{"formula": "O4 S1 Sb4 Se1", "sg": "#6", "xc": "LDA", "V/N [Å³ per atom]": 20.1}
{"formula": "chromium diarsenide (CrAs2)", "sg": "#12", "case": "[001] axis strained uniaxially by +4.5%", "xc": "PET-OMat-S (machine-learned potential)", "remark": "without LO-TO splitting", "highest phonon wavenumber at q = 0 (without LO–TO splitting) [cm⁻¹]": 327}
{"formula": "C1 Mg1 Ni2 Rh1", "sg": "#123", "xc": "SCAN", "remark": "doubtful: it includes the strain energy of another functional's geometry", "enthalpy of formation [eV per atom]": -0.18}
{"formula": "Ba3 Hf2 O9 Zr1", "sg": "#164", "xc": "PBEsol", "CBM effective mass [m_e]": 0.47}
{"formula": "Ga2 In1 N4 Y1", "sg": "#82", "xc": "r²SCAN+D3(BJ)-ATM", "total (electronic + ionic) dielectric constant": 11.7}
{"formula": "Bi4 Cd2 Si1 Sn1", "sg": "#82", "xc": "LDA", "calculated E_gap [eV]": 0.00}
{"formula": "ordered HgS0.4Te0.6", "sg": "#44", "xc": "optB88-vdW", "remark": "doubtful: it includes the strain energy of another functional's geometry", "enthalpy of formation [eV per atom]": -0.10}
{"formula": "Al6 Cu1 Pd1 Sr2", "sg": "#38", "xc": "HSE06", "calculated E_gap [eV]": 0.00}
{"formula": "Cd2 P3 Sb1 Sn2", "sg": "#5", "case": "biaxially strained by +1.5% in the (010) plane", "xc": "PBEsol", "remark": "doubtful: the gap is so narrow that the bands may be crossed or inverted", "calculated Eg (direct) [eV]": 0.100}
{"formula": "Fe2 Hf3 Mn1 Sb6", "sg": "#162", "xc": "r2SCAN", "enthalpy of formation [eV per atom]": -0.15}
{"formula": "β-lead dioxide", "case": "[100] axis strained uniaxially by +0.75%", "xc": "r2SCAN", "remark": "without LO-TO splitting", "highest phonon wavenumber at q = 0 (without LO–TO splitting) [cm⁻¹]": 638, "measured": "unstrained PbO2 (P42/mnm): highest zone-centre phonon 653 cm⁻¹ (Raman)"}
{"formula": "C2 Nb3", "sg": "#127", "xc": "AM05", "V/N [Å³ per atom]": 11.8}
{"formula": "Ca2 Co1 N1 Pt1", "sg": "#123", "xc": "HSE06", "elastic stiffness constant C33 [GPa]": 340.9, "elastic stiffness constant C44 [GPa]": 32.08, "VRH Poisson's ratio": 0.280, "longitudinal sound velocity vl (polycrystalline) [km s⁻¹]": 4.863, "speed of sound (shear waves, polycrystal) [km s⁻¹]": 2.689, "Debye temperature from elastic wave velocities [K]": 344.4}
{"formula": "Be1 Hg1 Se3 Zn1", "sg": "#44", "xc": "GLLB-SC", "CBM effective mass [m_e]": 0.12}
{"formula": "Ca2TlIO6", "sg": "R3", "xc": "GW (G0W0@PBE)", "calculated E_gap [eV]": 4.18}
{"formula": "Ba2Al3GaTe8", "sg": "P-42m", "xc": "r²SCAN+rVV10", "calculated E_gap [eV]": 1.64}
{"formula": "C4 Nb1 W3", "sg": "#187", "xc": "PBEsol", "B0 [GPa]": 374}
{"formula": "Au1 Ba1 Cu1 Zn1", "sg": "#160", "xc": "PBEsol+SOC", "remark": "doubtful: it includes the strain energy of another functional's geometry", "enthalpy of formation [eV per atom]": -0.33}
{"formula": "Al2 As4 B1 Ga1", "sg": "#160", "case": "lattice parameters set to GaAl2BP4 values", "xc": "HSE06", "calculated Eg (direct) [eV]": 1.401}
{"formula": "Hf1 Mo1 Ti2", "sg": "#71", "case": "lattice parameters set to HfTi2Cr values", "xc": "r2SCAN", "near-Fermi-level density of states (DOS, window half-width ≈ 0.2 eV) [states/eV per atom]": 1.016, "mean magnitude of the group velocity on the Fermi surface [10⁵ m/s]": 3.324}
{"formula": "Ti2 W1", "sg": "#139", "case": "biaxially strained by +3% in the (001) plane", "xc": "HISS", "V/N [Å³ per atom]": 16.8}
{"formula": "Ge2 N2 O1", "sg": "#139", "xc": "PBEsol", "lowest ω_opt(Γ) (< 0 if imaginary) [cm⁻¹]": 85.15}
{"formula": "C1 Si7", "sg": "#115", "xc": "SCAN", "remark": "doubtful: the average over energy may be far from the value at the Fermi level itself, and can even change the other way", "near-Fermi-level density of states (DOS, window half-width ≈ 0.2 eV) [states/eV per atom]": 0.025}
{"formula": "Fe2 Mn2 Pd1 Pt1", "sg": "#10", "case": "lattice parameters set to Mn2Fe2PdNi values", "xc": "optPBE-vdW", "magnetic moment [μ_B/atom]": 2.08}